crystal, symmetry, system, method, result, expt.
monoclinic Cu2NiO3, #12, -, r2SCAN+U, E_form -0.91 eV per atom, -
orthorhombic Ti3WN6, #43, -, r2SCAN, mean atomic volume 11.0 Å3/atom, -
tetragonal W2MnB2, #127, -, r2SCAN, E_form -0.43 eV per atom, -
orthorhombic Mo3N4, #60, -, r2SCAN, total magnetic moment per atom 0.00 Bohr magnetons per atom, -
trigonal Ge3Sb4, #164, -, r2SCAN+rVV10, total magnetic moment per atom 0.00 Bohr magnetons per atom, -
triclinic Zr(HPO4)F2, #2, -, r2SCAN+rVV10, total magnetic moment per atom 0.00 Bohr magnetons per atom, -
rhombohedral Ru3Pd, #166, -, r2SCAN, mean atomic volume 13.8 Å3/atom, -
orthorhombic NaRaP, #62, -, the RPA on a second structure type (on r2SCAN's orbitals), relative total energy of the half-Heusler polymorph in the random-phase approximation 66 meV atom⁻¹; absolute RPA energy difference from the half-Heusler structure 66 meV atom⁻¹, -
SrMn(CO3)2, P21, -, r2SCAN+U, E_form -2.19 eV per atom, -
triclinic BiAl3Te6, #2, -, r2SCAN+rVV10, mean atomic volume 34.0 Å3/atom, -
GaGeCO6, P1, -, r2SCAN+rVV10, E_form -1.65 eV per atom, -
orthorhombic InGa2AlO6, #33, -, r2SCAN, E_form -2.30 eV per atom, -
monoclinic Ta3Ir3Bi2, #8, -, r2SCAN+rVV10, E_form -0.44 eV per atom, -
hexagonal Y4AgGa3, #194, -, r2SCAN, density ρ 5.48 g/cc; decomposition energy (negative if stable) 240 meV atom⁻¹; cohesive energy (E_coh) 3.90 eV per atom; N(E_F) 0.83 per eV per atom, -
orthorhombic AlTiTaN4, #36, -, r2SCAN, theoretical E_g 0.00 eV, -
Ta4SnAs5, Cm, -, r2SCAN+rVV10, mean atomic volume 18.3 Å3/atom, -
cubic TiMo2In, #225, -, r2SCAN, E_form 0.30 eV per atom, -
TiTa2V2C4As, P63/mmc, -, PBEsol, bulk modulus B_0 269 GPa, -
orthorhombic FeIn2GaO6, #51, -, r2SCAN+U+rVV10, mean atomic volume 11.6 Å3/atom, -
monoclinic Y2Zn2TaN5, #5, -, r2SCAN+rVV10, density ρ 7.84 g/cc; decomposition energy (negative if stable) -7 meV atom⁻¹; cohesive energy (E_coh) 5.69 eV per atom, -
orthorhombic NbNiAs2, #62, no spin, r2SCAN+rVV10, E_form -0.40 eV per atom, -
tetragonal Mn2CuZn(103) surface, #99, -, r2SCAN, E_surf 1.69 J/m2, -
epsilon-titanium monoxide, -, -, r2SCAN+U, bulk modulus B_0 191 GPa, -
monoclinic tantalum dioxide, #14, no spin, r2SCAN, mean atomic volume 11.7 Å3/atom, TaO2 (I41/a): volume = 11.31 Å³/atom (diffraction)